First-principles data

r²SCAN+D4 gives Ge2Sb2Te4Se in No. 156 a calculated band gap Eg of 0.37 eV. In experiments on Ge2Sb2Te4Se (alloy, R-3m), the band gap is 0.59 eV (film, FTIR reflectance and ellipsometry).
r²SCANh predicts that half-Heusler LiMgSb has a calculated band gap Eg of 1.91 eV.
r²SCAN+rVV10 gives MgHfF6 in No. 225 a calculated band gap Eg of 8.23 eV.
DFT-r2SCAN gives CaAg2Fe2S5 in No. 36 a calculated band gap Eg of 0.97 eV.
DFT-HSE06 predicts that CdZnSiTe4 in No. 82 has a calculated band gap Eg of 1.67 eV.
DFT-HSE06 gives Cs3TaSnAs4 in No. 36 a calculated band gap Eg of 1.24 eV.
DFT-HSE06 predicts that TlCuHfS3 in No. 63 has a calculated band gap Eg of 1.75 eV.
r²SCAN+rVV10 predicts that NaSbBr6 in No. 148 has a calculated band gap Eg of 1.25 eV.
DD-r²SCANH with spin-orbit coupling gives Ga2TeS2 in No. 109 a calculated band gap Eg of 3.29 eV.
DFT-HSE06 gives PbSc2O4 in Cmcm a calculated band gap Eg of 3.55 eV.
DFT-HSE06 predicts that TlRa2TaO6 in No. 225 has a calculated band gap Eg of 3.59 eV.
r²SCANh gives TlInO2 in R-3m a calculated band gap Eg of 1.47 eV.
r²SCAN+rVV10 predicts that CsAuS3 in No. 12 has a calculated band gap Eg of 1.49 eV.
r²SCANh gives Li4SiS4 in I-42m a calculated band gap Eg of 4.88 eV.
DFT-PBE predicts that Li5Zn2Al in No. 11 has a calculated band gap Eg of 0.00 eV.
DFT-HSE06 gives TlCu3S2 in No. 194 a calculated band gap Eg of 2.23 eV.
DFT-HSE06 gives Rb3SbS4 in No. 217 a calculated band gap Eg of 3.35 eV.
DFT-HSE06 gives CuSi2N3 in Cmc21 a calculated band gap Eg of 3.44 eV.
DFT-r2SCAN predicts that KPt2Au3 in No. 191 has a calculated band gap Eg of 0.00 eV.
DFT-r2SCAN predicts that LaEuAl2O6 in No. 44 has a calculated band gap Eg of 0.00 eV.
DFT-HSE06 gives LaY2GaO6 in No. 36 a calculated band gap Eg of 5.45 eV.
DFT-HSE06 gives trirutile-type LiV2F6 a calculated band gap Eg of 0.00 eV.
DFT-PBE gives ScTaCrB6 in No. 51 a calculated band gap Eg of 0.00 eV.
HSE06+D3 predicts that Cs5(O2)F5 in Cmmm has a calculated band gap Eg of 3.79 eV.
DFT-HSE06 predicts that YZr3N5 in Cm has a calculated band gap Eg of 2.72 eV.
r²SCAN+U gives ferric oxide in No. 5 a calculated band gap Eg of 0.96 eV. When Fe2O3 (hematite, R-3c) is measured, the band gap is 2.2 eV (direct).
HSE06+D3 predicts that Cu2ZrCl6 in No. 162 has a calculated band gap Eg of 2.64 eV.
HSEsol gives NaBeAs in No. 62 a calculated band gap Eg of 2.05 eV.
DFT-r2SCAN predicts that RbLaS2 in No. 164 has a calculated band gap Eg of 3.12 eV. In experiments on RbLaS2 (R-3m), the band gap is 3.84 eV (doped, band edge in photoluminescence excitation).
r²SCAN+U gives LiCuVF7 in No. 5 a calculated band gap Eg of 0.94 eV.
DFT-HSE06 predicts that Bi2MoO6 in No. 121 has a calculated band gap Eg of 3.90 eV. In the lab, Bi2MoO6 (Pca21) shows a band gap of 2.7 eV (direct, approximate).
DFT-r2SCAN gives Tl2HgF6 in No. 99 a calculated band gap Eg of 1.51 eV.